1. Hf2O8TaTi (space group No. 3): DFT (PBEsol) magnetic moment per atom 0.06 μB/atom
2. inverse Heusler Fe2NiSi, under an applied pressure of 15 GPa: DFT (PBE) magnetic moment per atom 1.11 μB/atom; vs expt.: Fe2NiSi (inverse Heusler, Hg2CuTi type, F-43m) at ambient pressure: saturation moment per atom 1.025 μB (SQUID magnetometry)